Computed values

Task: estimate the GW (G0W0 from r²SCAN) result for monoclinic Cd2MgZn3O6 in Cm, #8.
Answer: calculated energy band gap 1.9 eV

Q: What does rVV10 give for a sheet of Zr4S5SeTe2 in Pm (1 layer)?
A: The calculated energy band gap is 0.0 eV.

Q: What does DFT (LDA) give for PbCdSn2SeS3 in Cm?
A: The calculated energy band gap is 0.3 eV.

Task: estimate the HISS result for rhombohedral ordered AlAs0.4Sb0.6(11-20) surface in R3m, #160 (4.2 Å slab).
Answer: calculated energy band gap 2.5 eV

Task: estimate the DFT (LDA) result for orthorhombic LaGaSbBi in C2221, #20.
Answer: calculated energy band gap 0.0 eV

As measured, bulk FeGe (hexagonal kagome (CoSn type), P6/mmm) has a band gap of 0 eV (metallic, no gap).
Q: What does HSE12s give for hexagonal FeGe(10-11) surface in P6/mmm, #191 (4.8 Å slab)?
A: The calculated energy band gap is 0.0 eV.

Q: What does r²SCAN+D3(BJ) give for hexagonal NaGaSi(11-20) surface in P63/mmc, #194 (6.1 Å slab)?
A: The calculated energy band gap is 0.0 eV.

Q: What does SCAN+rVV10 give for BaGe7As12 in R-3?
A: The calculated energy band gap is 0.9 eV.

Q: What does DFT-r2SCAN give for LiNbO3-type ZnGeO3 in R3c, #161?
A: The calculated energy band gap is 2.5 eV.

Q: What does DFT (LDA) give for tetragonal ordered GaP0.8Sb0.2 in I-4, #82?
A: The calculated energy band gap is 1.1 eV.

Task: estimate the TASK result for the (311) surface of MoO2 in Fm-3m (8.9 Å film).
Answer: calculated energy band gap 0.8 eV

Task: estimate the r²SCAN0 result for monoclinic ordered Cs0.4Li0.6Br in C2/m, #12.
Answer: calculated energy band gap 6.6 eV

Task: estimate the HSE12s+SOC result for a 2D sheet of rhombohedral HfSeH2 in R-3m, #166 (thickness 1 layer).
Answer: calculated energy band gap 1.5 eV

Q: What does SCAN give for monoclinic Mg4Rh2IrAu in C2/m, #12?
A: The calculated energy band gap is 0.0 eV.

Q: What does DFT-PBEsol give for a thin (100)-oriented layer of V4N3 (≈8 Å thick, V → Cr substitution at the outermost V sites) (remark: doubtful)?
A: The calculated energy band gap is 0.0 eV.

Task: estimate the DFT-PBEsol result for hexagonal Mg3RhCu2In3(10-10) surface in P-62m, #189 (6.6 Å slab).
Answer: calculated energy band gap 0.0 eV

In experiments on bulk ZnSe0.5Te0.5 (alloy, F-43m), the band gap is 2.12 eV.
Q: What does DFT-PBEsol give for monoclinic ordered ZnSe0.5Te0.5(0 1 0) surface in Cm, #8 (4.1 Å slab)?
A: The calculated energy band gap is 2.4 eV.

Q: What does DFT-HSE06 give for tetragonal LaIrSn3(1 0 0) surface in I4mm, #107 (11.9 Å slab)?
A: The calculated energy band gap is 0.0 eV.

Task: estimate the DFT-HSE06 result for a (110) film of Ru4RhAl5 (about 9 Å thick ({310} on the underlying cubic axes), with Pt for the outermost Al).
Answer: calculated energy band gap 0.0 eV

Task: estimate the MS-B86bl result for the (0001) surface of Mg3Ga in R-3m (9.9 Å film).
Answer: calculated energy band gap 0.0 eV

Task: estimate the DFT-PBEsol result for the (010) surface of VS in Pnma (4.7 Å film).
Answer: calculated energy band gap 0.0 eV

Q: What does HISS give for tetragonal La2Ni2Ag in P4/mbm, #127?
A: The calculated energy band gap is 0.0 eV.

Task: estimate the DFT-PBEsol result for a (100) film of Na2Tl3Br5 (about 13 Å thick (on the ordered crystal's own axes), with In for the outermost Tl).
Answer: calculated energy band gap 2.5 eV

Task: estimate the HSE06+D3(BJ) result for Ca2Mn3ReO16 in Cm.
Answer: calculated energy band gap 3.0 eV

Q: What does DFT-HSE06 give for monoclinic NiPtBi3 in P21/m, #11?
A: The calculated energy band gap is 0.0 eV.

Q: What does optB88-vdW give for trigonal Ta2NbC3(10-10) surface in P-3m1, #164 (8.2 Å slab)?
A: The calculated energy band gap is 0.0 eV.

Q: What does LDA (VWN) give for tetragonal YPd6Sb in P4/mmm, #123?
A: The calculated energy band gap is 0.0 eV.

Task: estimate the HSE12 result for rhombohedral Mo4C3(11-20) surface in R3m, #160 (7.5 Å slab).
Answer: calculated energy band gap 0.0 eV

Task: estimate the DFT-r2SCAN result for a (110) film of MgSbSe2Br (about 11 Å thick (on the ordered crystal's own axes), with Cl for the outermost Br).
Answer: calculated energy band gap 1.9 eV

Task: estimate the evGW@r²SCAN result for K2HfH2F4 in Amm2.
Answer: calculated energy band gap 7.5 eV

Task: estimate the HSEsol result for trigonal SrSbAsO6(11-20) surface in P312, #149 (7.7 Å slab).
Answer: calculated energy band gap 4.0 eV

Q: What does DFT-PBEsol give for tetragonal HfZr4C4N in I4/mmm, #139?
A: The calculated energy band gap is 0.0 eV.